Calculated properties

compound & symmetry & case & method & remark & result & experimental value \\
\hline
rhombohedral ordered Sc$_{0.5}$Al$_{0.5}$N & R3m, rhombohedral & at 8 GPa & r2SCAN & doubtful & harmonic average of the effective mass of holes over crystal directions 3.759 m_e & - \\
monoclinic AsAuO$_{2}$ & P2$_{1}$/m, monoclinic & - & PBEsol & - & calculated band-gap energy 1.33 eV & - \\
GaB2 & P6/mmm & on the lattice of AlB2 & HSE06 & - & calculated band-gap energy 0.00 eV & - \\
monoclinic Ag$_{3}$InSr$_{2}$ & Cm, monoclinic & - & vdW-DF2 & - & enthalpy of formation -0.44 eV/atom & - \\
orthorhombic Br$_{5}$ClFr$_{2}$Mn$_{2}$ & Amm2, orthorhombic & - & PBEsol & not the ground state & G$_{VRH}$ 6.30 GPa; VRH-averaged elastic modulus E 16.56 GPa; maximum zone-centre phonon frequency ω$_{max}$ of the modelled cell 243.0 1/cm; largest local magnetic moment (spin contribution) 4.397 Bohr magnetons; ΔE$_{mix}$ vs. P63/mmc FrMnCl$_{3}$ and P63/mmc FrMnBr$_{3}$ 1.497 meV/atom; isotropic Poisson ratio (VRH) 0.314 & - \\
hexagonal S$_{2}$Ti & P6$_{3}$mc, hexagonal & +1.6% biaxial strain in the (0001) plane & LDA & - & cell volume per atom 18.2 A^3/atom & unstrained S2Ti (C2/m): volume = 39.12 Å³/atom (diffraction) \\
tetragonal AgBaMg & I4/mmm, tetragonal & - & r2SCAN & - & cell volume per atom 31.9 A^3/atom & - \\
TaNb2Ge6 & C222 & - & r2SCAN & - & enthalpy of formation -0.29 eV/atom & - \\
CuAl5 & Pmmm & - & HSE06 & - & near-Fermi-level density of states (DOS, window half-width ≈ 0.2 eV) 0.293 states/eV per atom & - \\
hexagonal BeSTe$_{2}$Zn$_{2}$ & P6$_{3}$mc, hexagonal & +3% biaxial strain in the (11-20) plane, other dimensions held & PBEsol & without LO-TO splitting & top zone-centre optical mode 541 1/cm & - \\
orthorhombic Al$_{5}$Bi$_{3}$Se$_{3}$ & Pmm2, orthorhombic & - & PET-MAD-S 1.6 (machine-learned potential) & - & G$_{VRH}$ 18.96 GPa; VRH-averaged elastic modulus E 47.67 GPa; isotropic Poisson ratio (VRH) 0.257; polycrystalline longitudinal elastic wave velocity v$_{l}$ 3.405 km/s; speed of sound (shear waves, polycrystal) 1.948 km/s; Debye temperature from elastic constants 207.0 K & - \\
rhombohedral S$_{2}$SnSr & R-3m, rhombohedral & - & PBEsol & without LO-TO splitting & top zone-centre optical mode 240 1/cm & - \\
tetragonal AlCu & I4$_{1}$/amd, tetragonal & - & PBEsol & - & ab-plane ρ × λ 7.192 10⁻¹⁶ Ω m²; out-of-plane (c-axis) ρλ product 8.862 10⁻¹⁶ Ω m² & - \\
Mo2AlSb3 & P-4m2 & - & PBEsol & - & cell volume per atom 19.1 A^3/atom & - \\
orthorhombic ClCs$_{2}$I$_{3}$Sr & Immm, orthorhombic & on the lattice of Cs2CaI3Cl & r²SCAN+D4 & - & calculated smallest direct gap 4.796 eV & - \\
orthorhombic Al$_{4}$CoIr$_{2}$Ni & Cmmm, orthorhombic & - & PBEsol & - & K$_{0}$ 213 GPa & - \\
ZrTi & P-3m1 & 2 + 2 superlattice & rev-vdW-DF2 & - & near-Fermi-level density of states (DOS, window half-width ≈ 0.4 eV) 1.288 states/eV per atom & - \\
La3CuSnSe7 & P63 & -1.2% biaxial strain in the (0001) plane & HISS & - & calculated band-gap energy 2.48 eV & - \\
monoclinic AgCuS$_{6}$Sc$_{2}$Sn$_{2}$ & Cm, monoclinic & - & r2SCAN & - & enthalpy of formation -1.12 eV/atom & - \\
rhombohedral Pb$_{4}$Se$_{2}$SnTe$_{3}$ & R3m, rhombohedral & -1.5% biaxial strain in the (0001) plane & GFN1-xTB (tight binding) & - & cell volume per atom 27.2 A^3/atom & - \\
tetragonal Ag$_{2}$BaS$_{2}$ & I4$_{1}$/amd, tetragonal & - & PBEsol & - & minimum optical phonon frequency ω$_{min}$ at the Γ point (imaginary modes negative) 17.34 1/cm & - \\
rhombohedral LaS$_{2}$Y & R3m, rhombohedral & - & AM05 & - & cell volume per atom 22.7 A^3/atom & - \\
monoclinic Ge$_{2}$HfNbTaZr & C2/c, monoclinic & - & mBEEF & - & cell volume per atom 18.0 A^3/atom & - \\
tetragonal AlIr$_{2}$Zn & P4/mmm, tetragonal & - & rev-vdW-DF2 & - & near-Fermi-level density of states (DOS, window half-width ≈ 0.2 eV) 0.253 states/eV per atom; mean carrier speed at the Fermi energy 8.653 10⁵ m/s; G$_{VRH}$ 110.1 GPa; VRH-averaged elastic modulus E 283.5 GPa; c$_{11}$ 345.9 GPa; c$_{12}$ 161.4 GPa & - \\
rhombohedral ordered Ca$_{0.5}$Sr$_{0.5}$F & R-3m, rhombohedral & - & PET-MAD-S 1.6 (machine-learned potential) & - & enthalpy of formation -3.06 eV/atom & - \\
rhombohedral ordered GaP$_{0.875}$As$_{0.125}$ & R3m, rhombohedral & - & HSE06 & - & calculated band-gap energy 2.02 eV & - \\
LaAuSn & F-43m & - & PET-OMAD-S (machine-learned potential) & without LO-TO splitting & top zone-centre optical mode 134 1/cm & - \\
hexagonal Si$_{2}$V & - & - & PBEsol & - & near-Fermi-level density of states (DOS, window half-width ≈ 0.2 eV) 0.584 states/eV per atom & - \\
tetragonal TaTi$_{2}$W$_{2}$ & I4/mmm, tetragonal & on the lattice of TaW2Mo2 & r2SCAN & - & out-of-plane (c-axis) ρλ product 11.79 10⁻¹⁶ Ω m² & - \\
orthorhombic ReRh$_{2}$ & Cmcm, orthorhombic & -2% biaxial strain in the (010) plane & BEEF-vdW & - & near-Fermi-level density of states (DOS, window half-width ≈ 0.2 eV) 0.661 states/eV per atom; strain-induced change in total energy 22.98 meV/atom; mean in-plane stress σ$_{∥}$ (positive = tensile) -13.11 GPa & - \\
trigonal Cd$_{3}$HgSe$_{2}$Te$_{2}$ & P3m1, trigonal & - & PET-OMat-S (machine-learned potential) & - & K$_{0}$ 38 GPa & - \\
hexagonal Ge$_{2}$Os$_{3}$Sc$_{3}$Si & P-62m, hexagonal & - & PBEsol & - & K$_{0}$ 186 GPa & - \\